DFT results

According to DFT (PBEsol), Cu₂AgCo₂ (space group C2/m) has a net magnetic moment μ of 0.65 μB/atom.
At the RPBE level, Co₂Pt₂Fe₃Mn (space group Pmmm) shows a net magnetic moment μ of 1.95 μB/atom.
According to DFT (PBE), Al₂FeF₉ (space group P3̄m1) (ε_biax = -2% in the (0001) plane) has a net magnetic moment μ of 0.42 μB/atom.
According to DFT-LDA, Cu₂TiSc (space group P4/mmm) (ε_biax = -2.4% in the (001) plane) has a net magnetic moment μ of 0.09 μB/atom.
At the DFT (PBEsol) level, Ni2GeO4 (space group Fd-3m) (spins alternating (001) planes) shows a net magnetic moment μ of 0.00 μB/atom.
At the DFT-LDA level, CoCu (space group P-6m2) shows a net magnetic moment μ of 0.72 μB/atom.
According to DFT (PBEsol), a 2D form of FeCrBr₆ (isotropic in-plane strain of +0.8%) (remark: not the ground state) has a net magnetic moment μ of 1.00 μB/atom.
According to DFT (PBE), EuS (space group Fm3̄m) has a net magnetic moment μ of 3.50 μB/atom. As measured, EuS (Fm-3m) has a saturation moment per atom of 3.45 μB (extrapolated to 0 K).
According to DFT (PBEsol), FePt₃ (space group C2/m) has a net magnetic moment μ of 0.94 μB/atom. As measured, Fe0.25Pt0.75 (alloy, Fm-3m) has a saturation moment per atom of 0.94 μB (4.2 K, magnetization).
According to LAK, CrWNb₂N₄ (space group Pmm2) has a net magnetic moment μ of 0.24 μB/atom.
At the DFT (PBE) level, YMn6Sn4Ge2 (space group P6/mmm) shows a net magnetic moment μ of 0.94 μB/atom. Experiment gives it a saturation moment per atom of 0.9846 μB (hexagonal, Ge on 2c, single crystal, 1.8 K, DC magnetization).
At the DFT (PBE) level, FeCoPdNi (space group P4mm) shows a net magnetic moment μ of 1.38 μB/atom. As measured, Fe0.25Co0.25Ni0.25Pd0.25 (alloy, Fm-3m) has a saturation moment per atom of 1.458 μB (50 K, isothermal magnetization curve).